Simulation summary

At the r²SCAN+rVV10 level, a (0 0 1)-oriented surface of LiO (dilithium peroxide) [#62] (6.2-Å-thick slab) shows a calculated smallest direct gap of 3.116 eV. Experimentally, bulk LiO (P63/mmc) has an optical gap of 3.0 eV (powder, 295 K, UV/Vis diffuse reflectance).
According to rMS-RPBEl, a (1 0 0)-oriented surface of Co5Rh4 [#139] (7.7-Å-thick slab) has a work function of 4.4 eV.
According to r2SCAN, a neutral Au-on-Rh antisite defect (AuRh) in Au2RhZn3 [#123] (24-atom host supercell) has a density of states within about 0.4 eV of the Fermi level of 0.277 states/eV per atom.
At the HSE06 level, a neutral Ge-on-Sn antisite in SnGe6 [R-3m] (42-atom cell, Ge-rich) (remark: doubtful: it includes the strain energy of another functional's geometry) shows a formation energy of 0.0 eV.
At the PBEsol level, a (11-20)-oriented surface of LiPSr [#194] (10.9-Å-thick slab) shows a surface energy of 1.0 J/m2.
According to PBEsol, Pb on the Sn site (PbSn) (next to 3 Si and 1 Sn) in ordered Sn0.3125Ge0.4375Si0.25 [#156] (1 of 15 replaced) has a substitution energy of 0.7 eV.
According to r2SCAN, GaSbSr [#62] has a volume of 31 Å³/atom.
At the r2SCAN level, Co on the W site (CoW) in β-tungsten diphosphide (1 of 12 replaced) shows a substitution energy of 1.6 eV.
According to LDA, a neutral P-on-Ga antisite (site 4 of 4) in In2Ga6P7As [Cm] (32-atom cell) has a net spin moment of the cell of 0.001 μB and a largest spin moment on one atom of 0.000 μB.
According to HSE06, S on the C site (SC) in CN3Nb3Ti [#221] (1 of 4 replaced) has a density of states within about 0.4 eV of the Fermi level of 0.324 states/eV per atom.
At the LDA level, vanadium on the Si site in FeSi (iron monosilicide) [#221] (1 of 16 replaced) (remark: doubtful: the average over energy may be far from the value at the Fermi level itself, and can even change the other way) shows a density of states within about 0.4 eV of the Fermi level of 0.691 states/eV per atom.
According to rVV10, As on the S site (AsS) (site 4 of 5) in ordered HfSnS2.5Se1.5 [#156] (1 of 15 replaced) (remark: doubtful: the moment doesn't fit the electron count, so bands are partly filled on this k-mesh) has a net spin moment of the cell of 0.745 μB and a largest spin moment on one atom of 0.126 μB.